Calculated properties

Calculations on RhAcSi$_3$ in I4mm with r2SCAN yield a density of 7.27 g/cm³, a cohesive energy of 5.38 eV/atom and a states at Fermi level of 0.344 per eV per atom.
With r2SCAN+rVV10, we obtain for CdCl2-type MgCl$_2$ a volume of 24.2 Å³/atom. As measured, it has a volume of 21.88 Å³/atom (diffraction).
Calculations on BaTh3Ir4 in Pmmn with PBE yield a density of 13.31 g/cm³, an energy above competing phases of 42 meV/atom, a cohesive energy of 7.02 eV/atom and a states at Fermi level of 0.54 per eV per atom.
With optB86b-vdW, we obtain for kyawthuite (BiSbO$_4$) in C2/c a volume of 13.2 Å³/atom. Experiment gives BiSbO4 (C2/c) a volume of 12.86 Å³/atom (293 K, diffraction).
Calculations on an interstitial H atom in BiMg$_2$I in I$\bar{4}$2d with r2SCAN, against HSE06's band edges yield a defect's donor level, below the conduction-band bottom of 0.73 eV, a defect's acceptor level, above the valence-band top of 0.94 eV and a defect's deepest level, from the nearer band edge of 0.73 eV.
With r2SCAN+rVV10, we obtain for WSe$_3$Cl in P$\bar{1}$ a volume of 23.2 Å³/atom.
Calculations on GaP with 26% GaAs, doped with 10^17.18 cm⁻³ Be, grown at 900 °C with anion share 0 with r2SCAN yield a log10 of the holes per cm³ of 17.15, an acceptor level of 0.0343 eV and a supersaturation of -0.920 eV.
With r2SCAN, we obtain for TaNa$_3$O$_4$ in C2/c a formation energy of -2.52 eV/atom.